First-principles data

| formula | space group | case | theory | remark | average volume per atom [Å^3/atom] | measured |
|---|---|---|---|---|---|---|
| monoclinic TiMo4Al | C2/m | -0.75% uniaxial deformation along [001] | EAM (force field) | - | 16.1 | - |
| trigonal V3O4Se2 | P3m1 | - | HSE06+D3(BJ) | doubtful | 12.4 | - |
| Li2RaSiSe4 | I-42m | - | HSE06 | - | 26.1 | - |
| monoclinic Zr2SnSe6 | C2/m | - | r2SCAN+rVV10 | - | 26.7 | - |
| B8 beryllium selenide | - | at 8 gigapascals | HISS | - | 13.6 | - |
| orthorhombic Ge4SSeTe2 | Fmm2 | - | vdW-DF-cx | - | 25.2 | - |
| monoclinic Cu2In2S3Te | C2 | at 1 gigapascals | PBEsol | - | 22.4 | - |
| rhombohedral ordered In0.75Al0.25P | R-3m | -1.5% uniaxial deformation along [0001] | r2SCAN | - | 19.5 | - |
| Ag3YGa2Se6 | I-4 | - | PBEsol | - | 25.9 | - |
| Zr3AlN | Cmcm | +3% uniaxial strain along [001] | PBEsol | - | 17.3 | - |
| orthorhombic POBr3 (phosphoryl bromide) | Aem2 | - | HSE06+D3 | - | 33.2 | POBr3 (Pnma): volume 29.13 Å³/atom (diffraction) |
| tetragonal Sc3IrZn2 | I4/mmm | (001) in-plane biaxial strain of -1% | PBEsol | - | 17.1 | - |